Computed values

In$_3$Ga$_2$BSb$_6$ [P3m1, trigonal] by AM05 (remark: doubtful: it includes the strain energy of another functional's geometry) → formation energy 0.10 eV/atom
γ-Nb$_4$N$_3$, -1.5% axial strain in the [110] direction by PBEsol → density of states within about 0.2 eV of the Fermi level 0.403 states/eV per atom, energy relative to the unstrained cell 3.037 meV/atom, uniaxial stress, positive in tension -5.637 GPa
TiMnTe4 [C2/m], at 4 GPa by MS1 → magnetic moment 0.56 μB/atom
chalcopyrite CuAlSe$_2$ [I$\bar{4}$2d, tetragonal], +1% axial strain in the [001] direction by LDA → calculated band gap 0.86 eV [measured: unstrained CuAlSe2 (I-42d): band gap = 2.67 eV (295 K)]
C$_4$H$_7$BrINS$_2$ [Cc, monoclinic], -4.5% axial strain in the [100] direction by M08-HX → calculated smallest direct gap 5.977 eV
wolframite-type MgWO$_4$ [P2/c, monoclinic], +1% isotropic strain within the (001) plane by BLYP (remark: doubtful) → hole mass (harmonic mean over directions) 3.711 m_e
Fe$_2$Si [P$\bar{6}$2m, hexagonal], at 6 gigapascals by r2SCAN → density of states within about 0.2 eV of the Fermi level 0.519 states/eV per atom, spin polarisation near the Fermi level -63.12 %, largest spin moment on one atom 2.515 μB
PtAg3Cu4 [Pmm2], +0.75% biaxial strain in the (010) plane by r2SCAN → lattice constant a 3.878 Å, lattice constant b 3.934 Å, lattice constant c 7.479 Å, density 11.25 g/cm³, mean distance to the nearest neighbour 2.649 Å, shortest distance from Pt to its first shell of neighbours 2.628 Å
Nb$_4$ZnC$_2$As [P$\bar{6}$m2, hexagonal], -0.75% isotropic strain within the (0001) plane by PBEsol → density of states within about 0.2 eV of the Fermi level 0.361 states/eV per atom, energy relative to the unstrained cell 1.844 meV/atom, mean in-plane stress, positive in tension -2.360 GPa
CrCu2Pd [Fm-3m] by r2SCAN (remark: not the ground state) → bulk modulus 143 GPa
Cd$_3$Be$_2$Se$_4$Te [R3m, rhombohedral] by HSE06 → calculated smallest direct gap 0.934 eV, hole mass (harmonic mean over directions) 0.376 m_e
Ni$_2$Cu$_4$Al$_9$ [P$\bar{3}$m1, trigonal], at 5 gigapascals by r2SCAN → volume 13.6 Å³/atom
stannite Cu2CdSnS4 [I-42m], +1% uniaxial strain along [110] by HSE06 → volume 21.6 Å³/atom
Cu$_2$C$_2$N$_2$SeO [P3m1, trigonal] by MS2 (remark: doubtful: it includes the strain energy of another functional's geometry) → formation energy 0.27 eV/atom
WCo$_7$ [Fm$\bar{3}$m, cubic] by PBEsol → longitudinal speed of sound in a polycrystal 6.021 km/s, transverse speed of sound in a polycrystal 3.215 km/s, elastic Debye temperature 482.7 K
TiTaNiAl$_5$ [P2, monoclinic] by HSE06 (remark: doubtful: it includes the strain energy of another functional's geometry) → formation energy -0.33 eV/atom